ordered ZnS0.5Se0.5 (space group P3m1, no. 156) by DFT-PBEsol (remark: without LO-TO splitting) -> top optical phonon 302 cm-1
Cs4ZnCl6 (space group Im-3m, no. 229), at 1.5 GPa by DFT-PBEsol (remark: without LO-TO splitting) -> top optical phonon 204 cm-1
stage-1 LiC6 by PET-OMAD-S (machine-learned potential) (remark: without LO-TO splitting) -> top optical phonon 1399 cm-1; vs experimental value: highest zone-centre phonon = 1595 cm⁻¹ (Raman)
hcp Fe, [11-20] axis strained uniaxially by +3% by PET-OMAD-S (machine-learned potential) (remark: without LO-TO splitting) -> top optical phonon 303 cm-1